Simulation summary

| Compound | Space group | System | Theory | Remark | Calculated Eg^dir [eV] | experimental value |
|---|---|---|---|---|---|---|
| MgGe2ZrO5 | #156 | - | HSE06@PBE | - | 2.610 | - |
| Mo2SSe3 | - | sheet, both in-plane lattice constants changed by -0.8% | DFT (LDA) | - | 1.639 | - |
| GeSi3 | Cmcm | +4.5% uniaxial strain along [001], other dimensions held | AM05 | - | 0.243 | - |
| In2AlSb3 | Imm2 | - | PBE+D3 | doubtful: the gap is so narrow that the bands may be crossed or inverted | 0.089 | - |
| ScNbO4 | P-4m2 | - | GW (G₀W₀@PBE) | - | 3.217 | ScNbO4 (monoclinic wolframite-type, P2/c): band gap 4.8 eV (powder, UV-vis diffuse reflectance) |
| HZO (HfZrO4) | #115 | external pressure of 20 GPa | hybrid DFT (HSE06) | - | 6.138 | - |
| InAl7N8 | #156 | - | HSE06@PBE | - | 2.596 | - |
| hafnium silicate (HfSiO4) | #113 | external pressure of 2.5 GPa | DFT (r2SCAN) | - | 3.717 | - |
| MoSeTe | #187 | +2% (0001) biaxial strain | PBE0@PBE | - | 1.675 | - |
| cuprite (cuprous oxide) | - | +1.6% (001) biaxial strain | DFT (PBE) | - | 0.475 | unstrained Cu2O (Pn-3m): band gap 2.16 eV |
| alpha-PbO2-type tin dioxide | - | ε_[100] = -2.25%, uniaxial | DFT (PBEsol) | - | 1.321 | SnO2 (Pbcn): band gap 3.74 eV (film, optical transmission) |
| Bi2As4SeTe8 | #8 | - | PBE+D3(BJ) | - | 0.277 | - |
| MoS2 | - | sheet, +1.6% biaxial strain in its plane | hybrid DFT (HSE06) | - | 2.096 | - |
| Sc2InAl2N5 | #166 | -3.6% biaxial strain in (11-20), no Poisson relaxation | DFT (PBE) | - | 1.690 | - |
| Sn3Ge3N8 | C2 | +1% uniaxial strain along [100], other dimensions held | HSE06@PBE | - | 1.831 | - |
| β-Ge3N4 | P63/m | -0.5% biaxial strain in the (0001) plane | hybrid DFT (HSE06) | - | 3.347 | - |
| WMoS3Se | P3m1 | - | DFT (LDA) | - | 1.222 | - |
| Hf3TiSe8 | - | sheet, uniaxial strain εyy = +0.5%, y in-plane and ⊥ shortest lattice vector | hybrid DFT (HSE06) | - | 0.952 | - |
| In2PAs | P3m1 | - | HSE06@PBE | - | 0.776 | - |
| Y2TaAsO8 | Cm | - | DFT (LDA) | - | 2.923 | - |
| Ga2AlP2As | #156 | external pressure of 6 GPa | WC | - | 1.684 | - |
| CdZnTe2 | #115 | - | r²SCAN+D3(BJ) | - | 1.485 | - |
| Mo4SSe7 | #6 | +2% uniaxial deformation along [100], cell otherwise fixed | DFT (LDA) | - | 1.164 | - |
| Mg2GeSiN4 | Pc | - | HSE06@PBE | - | 4.793 | - |